Computed values

crystal	space group	case	functional	remark	result	experiment
CsVS2O8	P-3	neutral hydrogen at an interstitial site, 36-atom cell	PBE0-1/3	doubtful	calculated widest gap near the Fermi level 3.335 eV	-
Mg4CdZnO6	C2/m	neutral cadmium-on-zinc antisite defect, 48-atom cell	revPBE0	-	calculated widest gap near the Fermi level 4.922 eV; calculated gap between filled and empty levels 4.922 eV	-
AlIn8As9	Cm	close pair	HSE06	-	calculated widest gap near the Fermi level 0.657 eV; calculated gap between filled and empty levels 0.657 eV; interaction energy of the pair (negative for attraction) -0.004 eV	-
InGa3P4	P-4m2	neutral Ga-on-In antisite, 32-atom cell	r2SCAN	-	calculated widest gap near the Fermi level 1.753 eV; calculated gap between filled and empty levels 1.753 eV	-
GeBi4Te7	P-3m1	selenium-for-tellurium substitution (site 3 of 4), 1 in 21	HISS	-	calculated widest gap near the Fermi level 1.027 eV; calculated gap between filled and empty levels 1.027 eV	undoped GeBi4Te7 (P-3m1): band gap = 0.22 eV (0 K, intrinsic conductivity against temperature)
SrCu2O2	I4_1/amd	platinum-for-copper substitution, 1 in 12	HISS	-	calculated widest gap near the Fermi level 1.447 eV; calculated gap between filled and empty levels 1.201 eV; net spin moment of the cell 1 μB; largest spin moment on one atom 0.331 μB	SrCu2O2 (I41/amd): band gap = 3.2 eV (p-type)
AgHg2TlS4	I-42m	-	HSE06	-	calculated widest gap near the Fermi level 0.509 eV; calculated gap between filled and empty levels 0.509 eV	-
Sc4Al3N7	Cm	neutral Al vacancy (site 3 of 3), 42-atom cell	HSE06	doubtful: the moment doesn't fit the electron count, so bands are partly filled on this k-mesh	calculated widest gap near the Fermi level 0.799 eV; calculated gap between filled and empty levels 0.000 eV; net spin moment of the cell 1.75 μB; largest spin moment on one atom 0.422 μB	-